According to HSE, MgCuO2 (Cmme, no. 67) (+1.5% strain applied along the [010] axis) has a density of states within about 0.2 eV of the Fermi level of 0.161 states/eV per atom, an energy relative to the unstrained cell of 1.636 meV/atom and a uniaxial stress, positive in tension of 3.536 GPa.
According to HSE, LaCuO (P4/nmm, no. 129) (at the lattice parameters of LaAuO) has a lowest optical phonon at the zone centre (negative if imaginary) of -40.34 cm⁻¹.
At the r²SCAN level, wurtzite AlN (remark: without LO-TO splitting) shows a highest zone-center phonon frequency of 743 cm⁻¹. Experimentally, AlN (F-43m) has a highest zone-centre phonon of 646 cm⁻¹ (film, infrared spectroscopic ellipsometry).
According to vdW-DF2, RhPtAs (F-43m, no. 216) (remark: doubtful: it includes the strain energy of another functional's geometry) has a formation energy of 0.17 eV per atom.
According to r²SCAN+D3(BJ)-ATM, ScTaN2O (Pmc2_1, no. 26) (at the lattice parameters of YTaN2O) has a mean electronic relative permittivity of 7.879 and a long-wavelength refractive index (mean over directions) of 2.807.
At the r²SCAN level, Lu3HfPd4 (Cm, no. 8) (+0.8% strain applied along the [001] axis) shows a longest distance from Lu to its first shell of neighbours of 2.994 Å and a mean transverse strain of -0.312 %.
According to TM, WSi2 (Fddd, no. 70) has a volume of 13.3 Å³ per atom. Experiment gives WSi2 (I4/mmm) a volume of 13.48 Å³/atom (diffraction).
At the r²SCAN level, Fr2Se2S (Cmc2_1, no. 36) shows a mean electronic relative permittivity of 3.902 and a long-wavelength refractive index (mean over directions) of 1.975.
At the PET-MAD-S 1.6 (machine-learned potential) level, CaGa2Se4 (Cccm) shows a volume of 25.5 Å³ per atom. Measurements on CaGa2Se4 (Fddd) find a volume of 25.00 Å³/atom (diffraction).
At the r²SCAN level, Ba3P2O8 (R-3m) shows a volume of 14.7 Å³ per atom. Measurements on it find a volume of 14.64 Å³/atom (diffraction).
According to GGA-PBEsol, LaYAl2In2 (P-3m1) has a lowest optical phonon at the zone centre (negative if imaginary) of 57.03 cm⁻¹, a resistivity from phonons at 300 K (in the basal plane) of 57.58 μΩ cm, a resistivity from phonons at 300 K (along c) of 62.34 μΩ cm, an electron-phonon coupling constant λ of 0.802 and an electrons' mean free path at 300 K of 3.796 nm.
According to GW (G0W0 from HSE06), Cu2InAlOSe3 (P1, no. 1) has a calculated band gap of 0.90 eV.
According to BEEF-vdW, MgRuCuSn (F-43m) has a bulk modulus of 113 GPa.
According to r²SCAN+D4, ZnIn3AsS4 (P1, no. 1) has a mean electron effective mass of 0.18 electron masses.
According to PET-OMAD-S (machine-learned potential), ordered LuGaPSb0.5As0.5 (P2, no. 3) (at the lattice parameters of In2Ga2P2SbAs) (remark: without LO-TO splitting) has a highest zone-center phonon frequency of 341 cm⁻¹.
At the GGA-PBEsol level, Fe3Pt3Sb2As (P-6) (on the lattice of Fe3Ni3Sb2As) (remark: without LO-TO splitting) shows a highest zone-center phonon frequency of 384 cm⁻¹.